formula & space group & system & lab value & method & volume [Å³ per atom] \\
\hline
tetragonal AlB$_{2}$N$_{2}$P & I$\bar{4}$m2 & - & - & DFT-LDA & 9.1 \\
orthorhombic SiSe$_{2}$ & C222$_{1}$ & - & SiSe2 (Ibam): volume 28.28 Å³/atom (diffraction) & r2SCAN+D3(BJ) & 27.8 \\
orthorhombic MgHN & Ama2 & - & MgHN (P6/m): volume 11.87 Å³/atom (300 K, diffraction) & PET-MAD-S 1.6 (machine-learned potential) & 9.5 \\
orthorhombic Cd$_{2}$SnO$_{4}$ & Pbam & +2.4% (100) biaxial strain & unstrained Cd2SnO4 (Pbam): volume 12.51 Å³/atom (diffraction) & HSE & 13.0 \\
α-SnS & Pnma & at 4.5 GPa & SnS (Pnma) at ambient pressure: volume 24.31 Å³/atom (diffraction) & r2SCAN+rVV10 & 22.1 \\
monoclinic NaO$_{2}$F$_{2}$ & C2/m & - & - & r2SCAN+rVV10 & 12.1 \\
tetragonal Sr$_{2}$As & I4/mmm & - & - & BLYP & 35.0 \\
tetragonal KLi$_{2}$PS$_{4}$ & I$\bar{4}$2m & - & - & HSE & 21.6 \\